In experiments on GeP (C2/m), the band gap is 0.9 eV. According to HSEsol, monoclinic GeP has a calculated band gap of 1.2 eV. Experimentally, CuCrO2 (R-3m) has a = 2.968, c = 17.002 Å (mcconnellite, powder, electric kiln fired, XRD). According to LAK, delafossite CuCrO<sub>2</sub> has a lattice constant a of 3.030 Å and a lattice constant c of 17.208 Å. In the lab, CaMoO4 (I41/a) shows a shear modulus of 39.9 GPa (powellite, single crystal, 298 K, isotropic average), a Young's modulus of 103 GPa, a Poisson's ratio of 0.29, a C11 of 144.7 GPa (tetragonal, single crystal, 298 K), a C12 of 64.8 GPa (single crystal, 293 K) and a C13 of 44.8 GPa (single crystal, 293 K). According to PBE+D3, powellite (CaMoO<sub>4</sub>) has an isotropic shear modulus of 37.7 GPa, an effective isotropic Young modulus Y of 97.6 GPa, an effective isotropic Poisson ratio of 0.294, a C<sub>11</sub> of 141 GPa, a C<sub>12</sub> of 59.7 GPa and a C<sub>13</sub> of 48.1 GPa. In experiments on LiBO2 (P21/c), a = 5.853, b = 4.346 Å (monoclinic, infinite BO2 chains, single crystal, P2_1/c setting, single-crystal XRD, on the paper's own axes). According to BEEF-vdW, monoclinic LiBO<sub>2</sub> has a lattice constant a of 5.687 Å, a b of 4.403 Å, a lattice constant c of 6.703 Å and a beta of 109.35 °. According to B3LYP, CeNiC2 (Amm2) has a net magnetic moment μ of 0.3 μB/atom. At the PBEsol level, HfPtSn (F-43m, no. 216) shows a formation energy from the elements of -1.0 eV per atom. According to r2SCAN, hexagonal InGaO3 (P63/mmc) has an energy required to separate the solid into free neutral atoms of 4.72 eV per atom. Measurements on ZrSi (Pnma) find a = 6.968, b = 3.778, c = 5.291 Å (diffraction, on the paper's own axes). At the vdW-DF3-opt2 level, alpha-ZrSi shows a lattice constant a of 6.992 Å, a b of 3.785 Å and a lattice constant c of 5.304 Å. When CsDyZnTe3 (Cmcm) is measured, the band gap is 2.12 eV (orthorhombic, approximate). At the HSEsol level, CsDyZnTe<sub>3</sub> (Cmcm, no. 63) (remark: 4f levels left out) shows a calculated smallest direct band-gap energy E<sub>g</sub>,dir of 2.02 eV. According to BEEF-vdW, Zr2Ga (I4/mcm) has a net magnetic moment μ of 0.0 μB/atom. Measurements on Nb5Si3 (I4/mcm) find a volume of 16.03 Å³/atom (diffraction). At the r2SCAN level, Nb<sub>5</sub>Si<sub>3</sub> (I4/mcm, no. 140) shows an atomic volume of 16 Å³ per atom. Experimentally, Ti4O7 (P-1) has a volume of 10.57 Å³/atom (diffraction). According to r2SCAN, Ti4O7 (P-1) has an atomic volume of 11 Å³ per atom. Experimentally, Ba5Ta4O15 (P-3m1) has a volume of 14.29 Å³/atom (298 K, diffraction). At the r2SCAN+D4 level, Ba<sub>5</sub>Ta<sub>4</sub>O<sub>15</sub> (P-3m1, no. 164) shows an atomic volume of 14 Å³ per atom. When RbAuCl4 (C2/c) is measured, b = 5.902 Å (crystal structure determination, on the paper's own axes). At the PBEsol level, RbAuCl<sub>4</sub> (C2/c, no. 15) shows a lattice constant a of 12.310 Å, a b of 5.853 Å, a lattice constant c of 9.915 Å and a beta of 101.38 °. Experiment gives CsSnCl3 (Pm-3m) a = 5.589 Å (powder XRD). At the vdW-DF-cx level, cubic CsSnCl3 (Pm-3m) shows a lattice constant a of 5.534 Å. According to B3LYP, In4(P2S6)3 (P21/c) (remark: it relaxed far from the starting structure) has a calculated band gap of 2.7 eV.